First-principles data

Within PBEsol, C incorporated on the P sublattice (C_{P}) in a sheet of CaPS₃ (on 1 of 6 sublattice sites) (remark: doubtful: the cell's symmetry or starting geometry may have kept it from a lower structure) is found to have an ionization energy of 6.76 eV.
Within r2SCAN, Re incorporated on the Cu sublattice (Re_{Cu}) in LaCuO₃ (R-3c, no. 167) (on 1 of 8 sublattice sites) (remark: doubtful: a missing or small moment may come from starting with too little spin, or none) is found to have a density of states within about 0.4 eV of the Fermi level of 0.195 states/eV per atom.
Within r2SCAN+rVV10, a neutral Pt-on-Ni antisite (Pt_{Ni}) (site 1 of 3) in PtNi₃O₆ (R3, no. 146) (40-atom host supercell, chemical potentials taken from the elemental phases) (remark: doubtful: it includes the strain energy of another functional's geometry) is found to have a defect formation energy of 1.47 eV.
Within HSE06, a neutral vacancy on the O sublattice (V_{O}) (site 1 of 2) in K₂Zn₃O₄ (C2/c, no. 15) (36-atom supercell) is found to have a calculated widest gap near the Fermi level of 2.693 eV and a calculated gap between filled and empty levels of 2.693 eV.
LiAgHgBr4 (I-4) was studied in r2SCAN+SOC, where its energy of formation equals -0.95 eV/atom.
La incorporated on the Sr sublattice (La_{Sr}) in Sr₂Cu₄GeAs₃ (C222, no. 21) (on 1 of 6 sublattice sites) was studied in r2SCAN, where its density of states within about 0.4 eV of the Fermi level equals 0.290 states/eV per atom.
WIr8 (I4/mmm) was studied in r2SCAN+SOC, where its density of states within about 0.2 eV of the Fermi level equals 0.708 states/eV per atom.
As incorporated on the Se sublattice (As_{Se}) (3-fold site) in RbTlCdSe₂ (C2/m, no. 12) (on 1 of 12 sublattice sites) was studied in LDA, where its calculated widest gap near the Fermi level equals 0.787 eV and its calculated gap between filled and empty levels equals 0.000 eV.
MgAu₂Sn (P4/mmm, no. 123) was studied in OFR2, where its density of states within about 0.4 eV of the Fermi level equals 0.321 states/eV per atom.
Within PBEsol, ordered PbS₀.₈Se₀.₂ (I4/m, no. 87) is found to have a volume of 26.3 Å³/atom.
Within PBEsol, Mg incorporated on the In sublattice (Mg_{In}) (site 3 of 4) in In₄Sn₃O₁₂ (P1, no. 1) (on 1 of 8 sublattice sites) is found to have a substitution energy of -0.18 eV.
Within r2SCAN, the (001) CeRu₄Sn₆ surface (I-42m, no. 121) (film thickness 4.9 Å) is found to have a surface energy of 1.49 J/m2.
Within HSE06, N incorporated on the O sublattice (N_{O}) (site 2 of 3) in Bi₃GaO₆ (P2₁/c, no. 14) (on 1 of 24 sublattice sites) is found to have a calculated gap between filled and empty levels of 1.473 eV, a net spin moment of the cell of 1 μB and a largest spin moment on one atom of 0.415 μB.
Within r2SCAN, cubic barium stannate is found to have a volume of 14.1 Å³/atom. Experimentally, it has a volume of 13.87 Å³/atom (diffraction).
Within r2SCAN, Co incorporated on the In sublattice (Co_{In}) in Pd₃In (Pm-3m, no. 221) (on 1 of 8 sublattice sites) (remark: doubtful: a missing or small moment may come from starting with too little spin, or none) is found to have a substitution energy of 3.13 eV.
Within PET-MAD-S 1.6 (machine-learned potential), Sb incorporated on the Pb sublattice (Sb_{Pb}) in Hf₅CuPb₃ (P6₃/mcm, no. 193) (on 1 of 12 sublattice sites) is found to have a substitution energy of -1.16 eV.
Within r2SCAN, La incorporated on the Sc sublattice (La_{Sc}) in ScHfPd₆ (P6₃/mmc, no. 194) (on 1 of 4 sublattice sites) is found to have a lattice constant a of 5.658 Å, a lattice constant c of 9.283 Å, a mean distance from the doped site to its 12 nearest neighbours of 2.887 Å and a change in volume per atom of 2.121 %.
Ge incorporated on the P sublattice (Ge_{P}) (site 5 of 6) in TaNb₃AsP₃ (Cm, no. 8) (on 1 of 12 sublattice sites) was studied in r2SCAN, where its lattice constant a equals 15.31 Å, its lattice constant b equals 3.391 Å, its lattice constant c equals 12.01 Å, its mean distance from the doped site to its 6 nearest neighbours equals 2.601 Å and its change in volume per atom equals 0.708 %.
Ti₂ZnAl₃ (P2/m, no. 10) was studied in PBEsol, where its volume equals 15.3 Å³/atom.
Within rVV10, HfSbTe₄ (C2/m, no. 12) is found to have a density of states within about 0.2 eV of the Fermi level of 0.509 states/eV per atom, a shear modulus (Hill average) of 14.08 GPa, a Young's modulus (Hill average) of 36.88 GPa and a Poisson's ratio (Hill average) of 0.309.
C incorporated on the N sublattice (C_{N}) in Ca₂BeN₂ (I4/mmm, no. 139) (on 1 of 10 sublattice sites) was studied in r2SCAN, where its net spin moment of the cell equals 1 μB and its largest spin moment on one atom equals 0.322 μB.
Within WC, Zr₂TiZn₃ (P4/mmm, no. 123) is found to have a calculated band gap of 0.00 eV.
An atomically thin sheet of HfTaS₂Se₂ (P2/m, no. 10) (2 layers thick) was studied in r2SCAN+D3(BJ), where its cleavage energy equals 0.42 J/m2.
Cs₂TaBr₆ (P-3m1, no. 164) was studied in HSE06 (remark: doubtful: it includes the strain energy of another functional's geometry), where its energy of formation equals -1.46 eV/atom.
the (11-20) FeCo₄Ni surface (P3m1, no. 156) (film thickness 7.4 Å) was studied in r2SCAN, where its work function equals 4.30 eV.
Within HSE06, Mn₄Ir₇Ge₆ (Im-3m, no. 229) (remark: not the ground state) is found to have a density of states within about 0.4 eV of the Fermi level of 0.257 states/eV per atom, a spin polarisation near the Fermi level of 53.69 % and a largest spin moment on one atom of 4.439 μB. When it is measured, the ordered moment is 4.11 μB (for Mn, 10 K, neutron powder diffraction).
the (110) TaIrZn₂ surface (F-43m, no. 216) (film thickness 8.7 Å) was studied in MGGAC, where its work function equals 4.71 eV.
Na₃Li₂SbO₅ (Cm, no. 8) was studied in MACE-MPA-0 (machine-learned potential), where its energy of formation equals -1.76 eV/atom.
Within PBEsol, a neutral Sn vacancy (site 2 of 3) in Sn3Ge5 (Pmm2) (32-atom cell) is found to have a density of states within about 0.4 eV of the Fermi level of 0.240 states/eV per atom.
Within r2SCAN+rVV10, MgVI4 (R-3m) is found to have a largest spin moment on one atom of 2.820 μB.
TiTa4NbGe3 (R3) was studied in HSE06, where its density of states within about 0.4 eV of the Fermi level equals 0.379 states/eV per atom.
Within HSE06, the (101) ScCuOS surface (P4/nmm, no. 129) (film thickness 13.2 Å) is found to have an electron affinity of 2.94 eV.